15R-SiC in R3m | PET-MAD-S 1.6+D3(BJ) (machine-learned potential) | lattice thermal conductivity (κ_xx + κ_yy + κ_zz)/3 at 300 K 403.5 W/m·K | in-plane (⊥ c) lattice thermal conductivity at 300 K 440.0 W/m·K | lattice thermal conductivity κ_L along c at 300 K 330.5 W/m·K | orientation-averaged phonon thermal conductivity at 300 K for isotopically pure material 445.9 W/m·K; vs measured: SiC (4H, P63mc): thermal conductivity = 4.9 W/(cm K), or 490 W/(m K) (very high purity, lightly n-type), thermal conductivity = 345 W/(m K) (single crystal, along c, 300 K, semi-insulating); SiC (α, P63mc): thermal conductivity = 490 W/(m K) (in the basal plane)
w-boron nitride in #186 | PBE (remark: without LO-TO splitting) | highest optical phonon frequency at Γ 1110 cm-1; vs measured: BN (hexagonal, P63/mmc): highest zone-centre phonon = 1370 cm⁻¹ (Lorentz oscillator parameters from literature infrared data)
HfB2 (hafnium diboride) in #191, at the lattice parameters of AlB2 | vdW-DF-cx | out-of-plane (c-axis) ρλ product 22.44 10⁻¹⁶ Ω m²
RhCuAl2 in #123 | MACE-MPA-0 (machine-learned potential) | E_form -0.66 eV atom⁻¹